Calculated properties

* intermetallic LaIn3 in Pm-3m, No. 221, on the lattice of CaIn3: DFT (r2SCAN) calculated band gap 0.00 eV [lab value: unstrained LaIn3 (Pm-3m): band gap = 0 eV (a metal, no gap)]
* AcInOS2 in P4/nmm: DFT (r2SCAN) calculated band gap 1.70 eV
* tungsten phosphide W2P3 in C2/m, No. 12: hybrid DFT (HSE06) calculated band gap 0.00 eV
* C14H24N2NiO15P4 in C2/c, No. 15, at 4 GPa: DD-r2SCANH calculated band gap 5.16 eV
* potassium scandium bismuth oxide KScBi2O6 in R3, No. 146, R3 order with 25% unlike pairs: hybrid DFT (HSE06) calculated band gap 3.18 eV
* rubidium potassium copper phosphide RbK2Cu3P2 in R-3m, No. 166, +0.75% uniaxial strain along [11-20]: DFT (r2SCAN) calculated band gap 1.44 eV
* strontium calcium molybdenum nitride SrCa2MoN4 in Pmn21, No. 31: hybrid DFT (HSE06) calculated band gap 3.71 eV
* BaO (barium oxide) in P63mc, No. 186: DD-r2SCANH calculated band gap 4.55 eV [lab value: BaO (Fm-3m): band gap = 4.2 eV (single crystal)]
* Pt3O8 in R-3: DFT (PBEsol) calculated band gap 0.00 eV
* cadmium tantalum niobium oxide Cd4TaNbO9 in P3c1, No. 158: DFT (r2SCAN) calculated band gap 2.80 eV
* sodium copper iodide Na4CuI5 in R-3m, No. 166: hybrid DFT (HSE06) calculated band gap 3.40 eV
* zirconium titanium selenide ZrTi3Se12 in Cm, No. 8: vdW-DF-cx (remark: doubtful: the gap is so narrow that the bands may be crossed or inverted) calculated band gap 0.12 eV